Computed values

Crystal	Space group	System	Theory	Remark	Result	experimental value
HfGe2	P6222	-	r²SCAN-L	-	volume 17.7 A^3/atom	HfGe2 (Cmcm): volume 18.03 Å³/atom (diffraction)
rhombohedral InSbO3	R3m	at 1.5 GPa	GGA-PBEsol	without LO-TO splitting	top zone-centre optical mode 675 cm⁻¹	-
rhombohedral InAl3As2Sb2	R3m	+1.5% biaxial strain in the (0001) plane	PET-OMAD-S (machine-learned potential)	-	lowest optical-branch frequency at the BZ center (negative for an imaginary mode) 40.45 cm⁻¹	-
tetragonal Ca2Pd	I4/mcm	-	PET-OMat-S (machine-learned potential)	-	elastic tensor component C44 14.84 GPa; Poisson's ratio ν_H in the Hill approximation 0.279; v_L (polycrystal) 4.040 km/s; transverse wave speed c_T in a polycrystalline solid 2.237 km/s; θ_D from the mean sound velocity 245.3 K	-
tetragonal CdBeSSe	P-4m2	-	rev-vdW-DF2	-	hole effective mass (harmonic mean over directions) 0.363 m0	-
cubic NaAu3TiTe4	P-43m	-	r²SCAN	-	hole effective mass (harmonic mean over directions) 0.309 m0	-
trigonal V2Fe	P-3m1	on the lattice of V2Ru	r²SCAN	without LO-TO splitting	top zone-centre optical mode 272 cm⁻¹	-
monoclinic AlGa	Cm	-	r²SCAN	-	ΔH_f 0.12 eV per atom	-
rhombohedral Hf5C2Ge2Sn	R3m	-	optB88-vdW	-	ΔH_f -0.16 eV per atom	-
monoclinic MgCd2SeTe2	Cm	at 8 GPa	r²SCAN	-	volume 28.2 A^3/atom	-
tetragonal AgInGa4S4Se4	P-42m	+1.5% shear strain between [110] and [001]	r²SCAN	-	lowest optical-branch frequency at the BZ center (negative for an imaginary mode) 38.63 cm⁻¹	-
tetragonal VCu2Zn	P4/mmm	-	HSE	doubtful: it includes the strain energy of another functional's geometry	ΔH_f 0.06 eV per atom	-
wolframite-type GaTaO4	P2/c	+2.4% biaxial strain in the (001) plane, other dimensions held	GLLB-SC	-	computed band gap 5.89 eV	unstrained GaTaO4 (P2/c): band gap 4.61 eV (powder, diffuse reflectance)
MgPtCuTl	F-43m	-	PBEsol+SOC	without LO-TO splitting	top zone-centre optical mode 240 cm⁻¹	-
orthorhombic NaYSeTe	I212121	-	GGA-PBEsol	-	low-frequency dielectric constant 13.2	-
AlB2PAs2	Imm2	-	HSE	-	computed band gap 1.33 eV	-